DFT results

Crystal & Symmetry & Theory & Remark & Result & measured \\
\hline
tetragonal LaSc₂Ag & P4/mmm & r2SCAN & - & interband contribution to ε_2 at 3 eV 7.9; interband contribution to ε_2 at 5 eV 4.8 & - \\
Zn4B6O13 & I-43m & r2SCAN & - & shear modulus G 95.2 GPa; elastic modulus 247 GPa; Poisson coefficient 0.30; mass density 4.27 g cm⁻³; bulk modulus under hydrostatic loading 201 GPa; universal anisotropy 0.04 & bulk modulus 196 GPa (from ultrasonic elastic constants) \\
triclinic C₁₂H₁₂BN₈O₄PbRe & P1̄ & HSE06 & - & calculated minimum vertical gap between the valence and conduction bands 4.28 eV; calculated band gap with SOC 4.23 eV; calculated minimum vertical band gap in the presence of SOC 4.23 eV & - \\
rhombohedral Ca₂Cu₁₅Ag₂ & R3̄m & r2SCAN & - & cell volume per atom 14.1 Å^3/atom & - \\
monoclinic GdDyO₂(OH)₂ & Pm & HSE06 & 4f levels left out & calculated minimum vertical gap between the valence and conduction bands 5.64 eV & - \\
trigonal YMgInGe₂ & P3m1 & r2SCAN & metallic, and in good metals electrons carry most of the heat & ratio of bulk modulus to shear modulus 1.42; longitudinal sound velocity 4.91 km/s; transverse wave speed c_T 2.96 km/s; average acoustic velocity 3.27 km/s; Θ_D 341 K; lower limit of lattice thermal conductivity 0.74 W/m-K & - \\
orthorhombic dichromium carbide & Pnnm & r2SCAN & - & elastic stiffness constant C44 119 GPa; elastic stiffness constant C55 120 GPa; elastic stiffness constant C66 108 GPa & - \\
TiFe5 & Cmmm & r2SCAN & - & E_form -0.08 eV/atom & - \\